Simulation summary

crystal & space group & experiment & theory & remark & result \\
\hline
Ni(HCO2)2·2H2O & P21/c & - & r²SCAN+U & - & maximum magnetic moment on an individual atom 1.74 μ_B; saturation magnetization 0.00 T; ferromagnetic stabilization energy relative to the lowest competing magnetic order -3 meV per magnetic atom \\
HfV2N3 & No. 13 & - & DFT (r2SCAN) & - & maximum magnetic moment on an individual atom 1.43 μ_B; saturation magnetization 0.00 T; ferromagnetic stabilization energy relative to the lowest competing magnetic order -249 meV per magnetic atom \\
Ti2V3CrB2C4 & No. 38 & - & DFT (r2SCAN) & the magnetic order is undecided & maximum magnetic moment on an individual atom 0.25 μ_B; ferromagnetic stabilization energy relative to the lowest competing magnetic order -1 meV per magnetic atom \\
FeCoPt & No. 44 & - & DFT (r2SCAN) & - & maximum magnetic moment on an individual atom 3.18 μ_B; saturation magnetization 1.62 T; absolute value of the spin polarization at EF 43 %; ferromagnetic stabilization energy relative to the lowest competing magnetic order 35 meV per magnetic atom \\
Y7Ni8TiOF39 & No. 3 & - & r²SCAN+U & - & maximum magnetic moment on an individual atom 1.75 μ_B; saturation magnetization 0.00 T; ferromagnetic stabilization energy relative to the lowest competing magnetic order -8 meV per magnetic atom \\
Cr8PaSn7GeAs7O48 & No. 35 & - & hybrid DFT (HSE06) & the magnetic order is undecided & maximum magnetic moment on an individual atom 2.47 μ_B; saturation magnetization 0.09 T; ferromagnetic stabilization energy relative to the lowest competing magnetic order -1 meV per magnetic atom \\
corundum-type V2O3 & - & ordered moment = 1.2 μB (for V) & hybrid DFT (HSE06) & the magnetic order is undecided & maximum magnetic moment on an individual atom 1.48 μ_B; saturation magnetization 0.00 T; ferromagnetic stabilization energy relative to the lowest competing magnetic order -26 meV per magnetic atom \\
Ni15O14 & No. 12 & - & DFT (r2SCAN) & - & maximum magnetic moment on an individual atom 1.57 μ_B; saturation magnetization 0.00 T; absolute value of the spin polarization at EF 0.00 %; ferromagnetic stabilization energy relative to the lowest competing magnetic order -149 meV per magnetic atom \\
RhPt2 & No. 139 & - & r²SCAN+rVV10 & - & maximum magnetic moment on an individual atom 1.12 μ_B; saturation magnetization 0.51 T; absolute value of the spin polarization at EF 12 %; ferromagnetic stabilization energy relative to the lowest competing magnetic order 7 meV per magnetic atom \\
SrGdO2F & No. 62 & - & DFT (r2SCAN) & the magnetic order is undecided & maximum magnetic moment on an individual atom 6.83 μ_B; saturation magnetization 0.00 T; ferromagnetic stabilization energy relative to the lowest competing magnetic order -1 meV per magnetic atom \\
FeAlGe2O7 & P-1 & - & r²SCAN+U & - & maximum magnetic moment on an individual atom 3.86 μ_B; saturation magnetization 0.00 T; ferromagnetic stabilization energy relative to the lowest competing magnetic order -20 meV per magnetic atom \\
Ta3FeCo8 & No. 12 & - & DFT (r2SCAN) & - & maximum magnetic moment on an individual atom 2.37 μ_B; saturation magnetization 0.53 T; absolute value of the spin polarization at EF 92 %; ferromagnetic stabilization energy relative to the lowest competing magnetic order 13 meV per magnetic atom \\
CuCrO4 & No. 2 & - & r²SCAN+U+rVV10 & - & maximum magnetic moment on an individual atom 0.70 μ_B; saturation magnetization 0.00 T; ferromagnetic stabilization energy relative to the lowest competing magnetic order -7.9 meV per magnetic atom \\
Cu3Ti3O8 & No. 212 & - & DFT (r2SCAN) & the magnetic order is undecided & maximum magnetic moment on an individual atom 0.48 μ_B; saturation magnetization 0.00 T \\
EuTi16Ge15O48 & No. 146 & - & r²SCAN+U+rVV10 & the magnetic order is undecided & maximum magnetic moment on an individual atom 6.56 μ_B; saturation magnetization 0.07 T; ferromagnetic stabilization energy relative to the lowest competing magnetic order 0.0 meV per magnetic atom \\
YScMg14 & F-43m & - & DFT (r2SCAN) & the magnetic order is undecided & maximum magnetic moment on an individual atom 0.19 μ_B; saturation magnetization 0.00 T; absolute value of the spin polarization at EF 4 %; ferromagnetic stabilization energy relative to the lowest competing magnetic order 3 meV per magnetic atom \\
Gd2MoO6 & No. 142 & - & DFT (r2SCAN) & - & maximum magnetic moment on an individual atom 6.85 μ_B; saturation magnetization 0.00 T; ferromagnetic stabilization energy relative to the lowest competing magnetic order -4 meV per magnetic atom \\
cubic V3Si & - & - & DFT (r2SCAN) & the magnetic order is undecided & maximum magnetic moment on an individual atom 0.18 μ_B; saturation magnetization 0.17 T; absolute value of the spin polarization at EF 32 %; ferromagnetic stabilization energy relative to the lowest competing magnetic order 4 meV per magnetic atom \\
CrV4MoO9 & No. 147 & - & hybrid DFT (HSE06) & - & maximum magnetic moment on an individual atom 2.37 μ_B; saturation magnetization 0.00 T; ferromagnetic stabilization energy relative to the lowest competing magnetic order -87 meV per magnetic atom \\
Pb3Sb3O11 & No. 201 & - & DFT (r2SCAN) & - & maximum magnetic moment on an individual atom 0.28 μ_B; saturation magnetization 0.00 T; ferromagnetic stabilization energy relative to the lowest competing magnetic order -9 meV per magnetic atom \\
Gd7Cu16TaO32 & No. 5 & - & hybrid DFT (HSE06) & the magnetic order is undecided & maximum magnetic moment on an individual atom 6.90 μ_B; saturation magnetization 1.12 T; ferromagnetic stabilization energy relative to the lowest competing magnetic order 0.0 meV per magnetic atom \\
Ni8CrNb15O48 & P1 & - & r²SCAN+U & the magnetic order is undecided & maximum magnetic moment on an individual atom 1.70 μ_B; saturation magnetization 0.13 T; ferromagnetic stabilization energy relative to the lowest competing magnetic order -1 meV per magnetic atom \\
Ru4SbAs3 & No. 6 & - & DFT (r2SCAN) & - & maximum magnetic moment on an individual atom 0.35 μ_B; saturation magnetization 0.00 T; absolute value of the spin polarization at EF 20 %; ferromagnetic stabilization energy relative to the lowest competing magnetic order -12 meV per magnetic atom \\
Mn31OsN32 & No. 221 & - & DFT (r2SCAN) & - & maximum magnetic moment on an individual atom 3.55 μ_B; saturation magnetization 0.03 T; absolute value of the spin polarization at EF 10 %; ferromagnetic stabilization energy relative to the lowest competing magnetic order -115 meV per magnetic atom \\
Ca2La2Mn2O9 & No. 150 & - & hybrid DFT (HSE06) & the magnetic order is undecided & maximum magnetic moment on an individual atom 2.51 μ_B; saturation magnetization 0.12 T; ferromagnetic stabilization energy relative to the lowest competing magnetic order -2 meV per magnetic atom \\
NaSc2Ti4Nb4N11 & P-3m1 & - & DFT (r2SCAN) & - & maximum magnetic moment on an individual atom 0.41 μ_B; saturation magnetization 0.00 T; absolute value of the spin polarization at EF 0.00 %; ferromagnetic stabilization energy relative to the lowest competing magnetic order -10 meV per magnetic atom \\
K2FeAlO4 & C2221 & - & r²SCAN+U & - & maximum magnetic moment on an individual atom 3.79 μ_B; saturation magnetization 0.00 T; ferromagnetic stabilization energy relative to the lowest competing magnetic order -7 meV per magnetic atom \\
Cd2Mn3O8 & No. 12 & - & r²SCAN+U & the magnetic order is undecided & maximum magnetic moment on an individual atom 2.67 μ_B; saturation magnetization 0.72 T; ferromagnetic stabilization energy relative to the lowest competing magnetic order 0.0 meV per magnetic atom \\
CuAl3O6 & No. 148 & - & DFT (r2SCAN) & the magnetic order is undecided & maximum magnetic moment on an individual atom 1.05 μ_B; saturation magnetization 0.27 T; ferromagnetic stabilization energy relative to the lowest competing magnetic order 0.0 meV per magnetic atom \\
CuSi2O5 & No. 10 & - & r²SCAN+U+rVV10 & the magnetic order is undecided & maximum magnetic moment on an individual atom 0.75 μ_B; saturation magnetization 0.13 T; ferromagnetic stabilization energy relative to the lowest competing magnetic order 0.0 meV per magnetic atom \\
Fe2CoGe & Cmcm & Fe2CoGe (F-43m): saturation moment per atom = 1.25 μB (polycrystal, 5 K, SQUID magnetometry at 5 T) & DFT (r2SCAN) & - & maximum magnetic moment on an individual atom 2.80 μ_B; saturation magnetization 1.70 T; absolute value of the spin polarization at EF 42 % \\
LaCo & No. 166 & - & DFT (r2SCAN) & - & maximum magnetic moment on an individual atom 1.73 μ_B; saturation magnetization 0.44 T; absolute value of the spin polarization at EF 25 %; ferromagnetic stabilization energy relative to the lowest competing magnetic order 23.7 meV per magnetic atom \\